{"compound": "indium fluoride", "space_group": "R3̄c, #167", "method": "r²SCAN, without spin-orbit coupling, over all directions", "electron effective mass [m₀]": 0.51}
{"compound": "germanium selenide", "space_group": "C2/m, #12", "system": "carriers: electrons", "method": "HSE06 with spin-orbit coupling where it matters, over all directions", "electron effective mass [m₀]": 0.18}
{"compound": "Ag₂ZnSiO₄", "space_group": "I4̄, #82", "method": "r²SCAN, without spin-orbit coupling, over all directions", "electron effective mass [m₀]": 0.34}
{"compound": "BaPbSe₂", "space_group": "I4₁/amd, #141", "system": "carriers: both", "method": "HSE06 with spin-orbit coupling where it matters", "electron effective mass [m₀]": 0.32}
{"compound": "c-zirconium(IV) nitride", "method": "HSE06 with spin-orbit coupling where it matters, over all directions", "electron effective mass [m₀]": 0.41}
{"compound": "Ag₂MgGeS₄", "space_group": "I4̄2m, #121", "method": "r²SCAN, without spin-orbit coupling, over all directions", "electron effective mass [m₀]": 0.25}
{"compound": "Cd₂GaF₇", "space_group": "C2/m, #12", "method": "HSE06 with spin-orbit coupling where it matters, over all directions", "electron effective mass [m₀]": 0.46}
{"compound": "HfSnS3", "space_group": "Pnma", "system": "carriers: electrons", "method": "HSE06 with spin-orbit coupling where it matters, over all directions", "electron effective mass [m₀]": 0.66}
{"compound": "orthorhombic antimony selenide", "space_group": "Pnma, #62", "system": "carriers: electrons", "method": "HSE06 with spin-orbit coupling where it matters, over all directions", "electron effective mass [m₀]": 0.38, "expt.": "electron mass 2.2 m_e"}
{"compound": "Ge₂As₂Se₅", "space_group": "P3̄m1, #164", "method": "HSE06 with spin-orbit coupling where it matters, over all directions", "electron effective mass [m₀]": 0.30}
{"compound": "Sb₂TeSe₂", "space_group": "Pnma, #62", "system": "carriers: electrons", "method": "HSE06 with spin-orbit coupling where it matters, over all directions", "electron effective mass [m₀]": 0.33}
{"compound": "spinel AgIn₅S₈", "method": "HSE06 with spin-orbit coupling where it matters, over all directions", "electron effective mass [m₀]": 0.14, "expt.": "AgIn5S8 (alloy, Fd-3m): electron mass 0.2 m_e (fit to temperature-dependent Hall data)"}